Simulation summary

## c-indium(III) oxide
r2SCAN+rVV10 results
atomisation energy per atom: 4.68 eV atom⁻¹
expt.: cohesive energy 4.46 eV per atom (heats of formation)

## AuTeI in No. 14, cell and ions relaxed in r2SCAN+rVV10
r2SCANh results
computed smallest direct band-gap energy E_g,dir: 1.53 eV
expt.: optical gap 0.9 eV (approximate value, spectral reflectance)

## delafossite cuprous chromite
r2SCAN+D3 results
remark: with HSE06's ε∞
highest vibrational frequency at Γ including longitudinal-transverse optical splitting: 779 cm-1

## full-Heusler MnFe2Si
GGA-PBE results
volume: 10.9 Å³ per atom
expt.: volume 10.92 Å³/atom (diffraction)

## Ti3Nd2BaO10 in No. 11
RPBE results
formation energy per atom: -3.04 eV atom⁻¹

## CrSi in P213
GGA-PBEsol results
volume: 11.8 Å³ per atom
expt.: volume 12.33 Å³/atom (diffraction)

## rock-salt NaF in Fm-3m
RPBE results
single-crystal elastic constant C33: 71.6 GPa
single-crystal elastic constant C44: 25.6 GPa
single-crystal elastic constant C66: 25.6 GPa
expt.: C44 28 GPa (villiaumite, single crystal, 298 K)

## titanite (calcium titanium silicate) in No. 15
PBE+D3, Reuss's bound, as under hydrostatic pressure results
K_0: 123 GPa
expt.: bulk modulus 131.4 GPa (titanite structure, A2/a, isothermal, high-pressure phase, fit to data above 3.6 GPa, K' fixed at 4, high-pressure X-ray diffraction)

## Ru2CeSi2 in No. 139
r2SCAN0 results
lattice parameter along the a axis: 4.204 angstrom
c lattice constant: 9.814 angstrom
expt.: a = 4.185, c = 9.794 Å (diffraction)

## TbB4 (terbium tetraboride) in No. 127
r²SCAN results
orientation-averaged shear modulus G: 154 GPa
isotropic modulus of elasticity E: 362 GPa
isotropic Poisson's ratio: 0.177
single-crystal elastic constant C11: 466 GPa
single-crystal elastic constant C12: 75.7 GPa
single-crystal elastic constant C13: 34.6 GPa

## MoOCl2 (molybdenum oxydichloride) in No. 12
RPBE results
remark: it relaxed far from the starting structure
lattice parameter along the a axis: 16.948 angstrom
b: 3.801 angstrom
c lattice constant: 6.646 angstrom
beta: 111.66 degrees
expt.: a = 12.721, b = 3.755, c = 6.524 Å (monoclinic NbOCl2-type layered, on the paper's own axes)

## YbVO4 in I41/amd
optB88-vdW results
net magnetization: 0.17 μB/atom

## V6O13 in C2/m
r2SCAN+rVV10 results
spin contribution to the V magnetic moment: 0.74 μ_B
spin contribution to the O magnetic moment: 0.14 μ_B

## Li2EuGeS4 in I-42m
r2SCAN+D4 results
lattice parameter along the a axis: 6.514 angstrom
c lattice constant: 7.640 angstrom
expt.: a = 6.545, c = 7.696 Å

## iron(II) aluminate spinel
B3LYP results
K_0: 198 GPa
expt.: bulk modulus 193.9 GPa (normal spinel, literature compression study)

## SnP2S6 in No. 146
vdW-DF2 results
volume: 25.4 Å³ per atom